- La3Li3Sb4 (space group I-43d, no. 220): SCAN+rVV10 volume 24.9 Å³ per atom
- Cs2Rb2Cd4Sb3As (space group I4mm, no. 107): r2SCAN meta-GGA volume 34.8 Å³ per atom
- gamma-PdCl2 (space group P21/c): rVV10 volume 22.5 Å³ per atom [experimental value: PdCl2 (Pnnm): volume 23.33 Å³/atom (diffraction)]
- Cu3AlIn2Se6 (space group C2): rVV10 volume 23.5 Å³ per atom
- Cs3KLi2Sb2 (space group Pm): HSE06 hybrid DFT volume 42.0 Å³ per atom
- Ba3SrCa2O6 (space group P-62m, no. 189): DFT (PBEsol) volume 17.1 Å³ per atom
- Ru3Pd3Al4Ga2 (space group C2/m): r2SCAN meta-GGA volume 13.7 Å³ per atom
- ZrRuCoGa (space group F-43m, no. 216): r2SCAN meta-GGA volume 14.5 Å³ per atom